DFT results

Compound & Space group & Theory & Result & observed \\
\hline
NbTa$_{11}$ & Cmmm & DFT-r2SCAN & Ta 5d orbital occupancy per atom 4.0; band center ε_5d − E$_{F}$ of occupied Ta states -1.71 eV; Nb 4d orbital occupancy per atom 4.4; band center ε_4d − E$_{F}$ of occupied Nb states -1.69 eV & - \\
C$_{10}$H$_{8}$O$_{4}$N$_{6}$ & P-1 & r2SCAN+rVV10 & volume per atom 10 A^3/atom & volume = 10.57 Å³/atom (100 K, diffraction) \\
In$_{5}$Rh & I4/mcm & DFT-r2SCAN & Fermi-level DOS projected onto Rh 4d orbitals (per eV per Rh atom) 0.35; Fermi-level DOS projected onto In 5s orbitals (per eV per In atom) 0.097; Fermi-level DOS projected onto In 5p orbitals (per eV per In atom) 0.29 & - \\
Pb$_{2}$SrO$_{2}$Te & P2$_{1}$/m & r2SCAN+rVV10 shifted to the HSE06 gap & calculated absorption onset relative to the band gap 0.36 eV; lowest photon energy with direct absorption coefficient α$_{dir}$ ≥ 10 μm⁻¹ 2.41 eV; optical absorption coefficient for vertical transitions at a wavelength of 589 nm 0.57 per μm; ideal solar cell efficiency η (thickness L = 0.5 μm, direct absorption) 16.9 % & - \\
Co$_{7}$Zr$_{4}$Ge$_{6}$ & Im-3m & DFT-r2SCAN & EFG V$_{zz}$ (Zr) 13.6 ×10²¹ V/m²; η$_{Q}$(Zr) 0.01; magnitude of the Zr quadrupole coupling constant 58.0 MHz; highest pure quadrupole resonance frequency of zirconium 17.4 MHz; EFG V$_{zz}$ (Ge) 5.67 ×10²¹ V/m²; η$_{Q}$(Ge) 0.00 & - \\
SnAlTa$_{6}$ & Pm-3 & DFT-r2SCAN & D(E$_{F}$) with spin-orbit interaction 1.45 per eV per atom & - \\
Sn$_{3}$YLa$_{5}$ & P6$_{3}$/mcm & DFT-r2SCAN & EFG V$_{zz}$ (Y) -1.34 ×10²¹ V/m²; η$_{Q}$(Y) 0.00; EFG V$_{zz}$ (Sn) -3.58 ×10²¹ V/m²; η$_{Q}$(Sn) 0.15 & - \\
Co$_{2}$Mn$_{3}$SnP$_{6}$O$_{24}$ & P1 & r2SCAN+U & spin splitting between the valence band edges 1.04 eV; fully spin-polarised energy range at the bottom of the conduction band 0.51 eV & - \\
La3Pt2ZnIn3 & P-62m & DFT-r2SCAN & modulus of rigidity (G) 36.9 GPa; Young's modulus of elasticity 96.2 GPa; lateral contraction ratio ν 0.30; ρ$_{calc}$ 9.28 g cm⁻³; bulk modulus (K) 81.5 GPa; universal anisotropy index (5G_V/G$_{R}$ + K$_{V}$/K$_{R}$ − 6) 0.31 & - \\
CoVTi$_{2}$ & Fm-3m & DFT-r2SCAN & mean net atomic charge of Ti from Bader analysis 1.04 e; mean net atomic charge of V from Bader analysis -0.23 e; mean net atomic charge of Co from Bader analysis -1.86 e & - \\
Ni2ScSnO6 & R3 & r2SCAN+U & Fermi-level DOS projected onto Ni 3d orbitals (per eV per Ni atom) 0.27; Fermi-level DOS projected onto Sc 3d orbitals (per eV per Sc atom) 0.034; Fermi-level DOS projected onto Sn 5s orbitals (per eV per Sn atom) 0.001; Fermi-level DOS projected onto Sn 5p orbitals (per eV per Sn atom) 0.008; Fermi-level DOS projected onto O 2p orbitals (per eV per O atom) 0.21 & - \\
Cs3AgSi4 & Pmmn & DFT-r2SCAN & formation energy relative to the convex hull 0.0 meV per atom; cohesion energy 3.09 eV per atom; ρ$_{calc}$ 3.60 g cm⁻³ & - \\
Ir$_{2}$HfSc & P4/mmm & DFT-r2SCAN & modulus of rigidity (G) 78.3 GPa; Young's modulus of elasticity 206 GPa; lateral contraction ratio ν 0.32; ρ$_{calc}$ 14.8 g cm⁻³; bulk modulus (K) 185 GPa; universal anisotropy index (5G_V/G$_{R}$ + K$_{V}$/K$_{R}$ − 6) 0.10 & - \\
CoHfGe & P-62m & DFT-r2SCAN & volume per atom 15 A^3/atom & - \\
Al$_{4}$AgLa & C2/m & DFT-r2SCAN & L* 85; CIELAB a* (+ red, − green) -1; b* 3; C* 3 & - \\
PtNiLa$_{2}$P$_{2}$ & P-6m2 & DFT-r2SCAN & real dielectric function ε$_{1}$(633 nm) 6.7; ε$_{2}$ at 633 nm 12 & - \\